Calculated properties

compound & symmetry & functional & remark & net spin moment [Bohr magnetons per atom] & lab value \\
\hline
MnU2O2Te2 & P-4m2 & r2SCAN+rVV10 & - & 0.00 & - \\
Er$_7$Os$_2$Po$_2$ & Imm2 & r2SCAN & 4f moments left out; the magnetic order is undecided & 0.11 & - \\
CuMnOF$_2$ & C2/m & r2SCAN+rVV10 & - & 0.00 & - \\
ThGeTe & Pnma & r2SCAN+rVV10 & - & 0.00 & - \\
matlockite-type BaBrF & P4/nmm & PBE & - & 0.00 & - \\
FeO$_2$ & P2/c & r2SCAN & - & 0.00 & - \\
chalcopyrite AgAlSe$_2$ & - & r2SCAN+D4 & - & 0.00 & - \\
LiAgS & Cmc2$_1$ & r2SCAN & - & 0.00 & - \\
KInTe$_2$ & I4/mcm & HSE06 & - & 0.00 & - \\
Bi$_2$UO$_6$ & P$\bar{3}$m1 & r2SCAN+rVV10 & - & 0.00 & - \\
LiNdMnGe$_2$ & I$\bar{4}$m2 & r2SCAN & 4f moments left out & 0.77 & - \\
Ta$_4$AlC$_3$ MAX phase & - & r2SCAN+rVV10 & - & 0.00 & - \\
NaCuSe2 & Pnnm & r2SCAN & - & 0.00 & - \\
ZnFe$_2$CrO$_6$ & R3 & r2SCAN+U & - & 0.20 & - \\
Ca$_2$FeO$_4$ & P2$_1$/c & r2SCAN+U & - & 0.00 & - \\
Tl$_2$SrSnTe$_4$ & I$\bar{4}$2m & r2SCAN+rVV10 & - & 0.00 & - \\
Na3AgO & Pm-3m & r2SCAN & - & 0.00 & - \\
double perovskite Ca$_2$CoTeO$_6$ & - & r2SCAN+U & - & 0.00 & - \\
RbAuI$_2$ & I$\bar{4}$2m & r2SCAN+rVV10 & - & 0.00 & - \\
K$_5$BiO$_5$ & Cm & r2SCAN & - & 0.00 & - \\
Zr4Co2Cd2In3 & P2/m & r2SCAN & - & 0.00 & - \\
LiBH$_4$ & Cmc2$_1$ & r2SCAN & - & 0.00 & - \\
Zr$_3$CoZn$_2$ & P4/mmm & r2SCAN & - & 0.00 & - \\
BaSbO$_3$ & R$\bar{3}$ & r2SCAN & - & 0.00 & - \\
LiLu2SbO6 & P21/c & HSE06 & - & 0.00 & - \\
TiBO$_3$ & C2/c & PBE & - & 0.00 & - \\
Na3CrF6 & R3 & r2SCAN+U & the magnetic order is undecided & 0.30 & - \\
tetrataenite (FeNi) & - & r2SCAN & - & 1.76 & Fe0.5Ni0.5 (alloy, Fm-3m): saturation moment per atom 1.69 μB (experimental value quoted from Swartzendruber et al.) \\
Mn2O3 & C2/c & r2SCAN & - & 0.00 & - \\
Cs$_2$NaIrH$_6$ & Fm$\bar{3}$m & PBE & - & 0.00 & - \\
Ta$_8$TeBr & Amm2 & r2SCAN+rVV10 & - & 0.00 & - \\
ZrTiAsH & P4/nmm & r2SCAN & - & 0.00 & - \\